Simulation summary

- layered Li2MnO3 [C2/m, monoclinic], pressurized to 12 GPa: LDA maximum local spin moment 2.464 μ_B; vs measured: Li2MnO3 (C2/m) at ambient pressure: ordered moment 2.296 μB (single crystal, for Mn, 10 K, single-crystal neutron diffraction)
- Sr3Si2Sb4 [C2/c, monoclinic]: PBEsol (remark: doubtful) electron band mass 0.46 m0
- InGaAl2O6 [R3, rhombohedral], +2.4% uniaxial strain parallel to [0001]: PBEsol strain energy per atom 4.579 meV per atom, longitudinal stress in uniaxial tension (+) or compression (−) 6.638 GPa
- Ga8P7As [R3, rhombohedral], (0001) plane strained biaxially by +2%, remaining dimensions unchanged: HSE06@PBE (remark: doubtful: the gap is so narrow that the bands may be crossed or inverted) computed energy gap 0.07 eV
- MgZn4SeTe4 [Imm2, orthorhombic], uniaxial strain ∥ [001]: +2.4%, transverse dimensions constant: PBE nearest-neighbor distance averaged over all atoms 2.667 Å, minimum first-shell distance around Mg 2.808 Å, longest center-to-vertex distance in the Mg coordination polyhedron 2.811 Å
- MnBiSbTe4, sheet: PBEsol electron band mass 0.70 m0
- Sc2AlBiO6 [R3, rhombohedral], +1% equibiaxial strain in (0001): PBEsol out-of-plane strain normal to (0001) -0.913 %
- Ba2CaSi6 [P-3m1, trigonal]: PET-OMat-S (machine-learned potential) B0 53 GPa